formula & symmetry & system & observed & method & remark & result \\
\hline
ScInN$_2$ & P3m1 & - & - & GGA-PBE & - & mean electronic relative permittivity 6.805; long-wavelength refractive index (mean over directions) 2.609; lowest optical phonon at the zone centre (negative if imaginary) 118.7 cm⁻¹ \\
Ga$_2$AlBP$_4$ & Pmm2 & - & - & DFT-LDA & doubtful & hole mass (harmonic mean over directions) 0.863 m_e \\
Zn$_3$SiTe & Pmmm & - & - & DFT-LDA & doubtful & lattice constant c 5.723 Å \\
PtPd$_2$NiSi$_4$ & Pm & - & - & MACE-MPA-0 (machine-learned potential) & - & formation energy -0.56 eV/atom \\
La$_2$Mn$_3$Ge$_5$ & Ibam & - & - & GGA-PBE & - & magnetic moment 0.18 μB/atom \\
MoTi$_2$N$_3$ & P$\bar{3}$m1 & - & - & PET-MAD-S 1.6 (machine-learned potential) & without LO-TO splitting & highest zone-center phonon 587 cm-1 \\
MgTi & R-3m & - & - & DFT-LDA & without LO-TO splitting & highest zone-center phonon 280 cm-1 \\
AgCu$_3$In$_2$ & Amm2 & - & - & GGA-PBEsol & - & lattice constant a 4.580 Å; lattice constant b 4.604 Å; lattice constant c 8.862 Å; density 9.386 g/cm³; mean distance to the nearest neighbour 2.658 Å; shortest distance from Ag to its first shell of neighbours 2.619 Å \\
TiMoN$_2$ & P$\bar{6}$ & - & - & rev-vdW-DF2 & - & density of states within about 0.4 eV of the Fermi level 0.182 states/eV per atom \\
Ti$_2$Ru$_4$IrAl$_3$ & P4mm & -0.8% equibiaxial strain in (001) & - & SevenNet-0 (machine-learned potential) & - & volume 14.0 Å³/atom \\
TiWAl$_2$Co$_2$ & Pm & - & - & WC & doubtful: it includes the strain energy of another functional's geometry & formation energy -0.30 eV/atom \\
GeZr$_4$O$_{10}$ & I4/mmm & - & - & r2SCAN+rVV10 & - & volume 10.6 Å³/atom \\
FeCoNi & Imm2 & +2% [100] uniaxial strain & - & MEAM (force field) & - & volume 11.4 Å³/atom \\
L12 Pt$_3$Ni & - & - & - & GGA-PBE & not the ground state; doubtful & magnetic moment 0.34 μB/atom \\
trigonal Te & - & - & highest zone-centre phonon = 142 cm⁻¹ (Raman) & GGA-PBEsol & without LO-TO splitting & highest zone-center phonon 126 cm-1 \\
anatase-type ZrO$_2$ & - & - & ZrO2 (phase not stated): Poisson's ratio = 0.31 (ceramic, sintered), longitudinal speed of sound = 7020 m/s (ceramic, sample density 5.70 g/cm3), transverse speed of sound = 3660 m/s, or 3.66 km/s (ceramic, sample density 5.70 g/cm3) & GGA-PBEsol & - & elastic constant C33 221.0 GPa; elastic constant C44 17.32 GPa; Poisson's ratio (Hill average) 0.404; longitudinal speed of sound in a polycrystal 6.950 km/s; transverse speed of sound in a polycrystal 2.796 km/s; elastic Debye temperature 390.3 K \\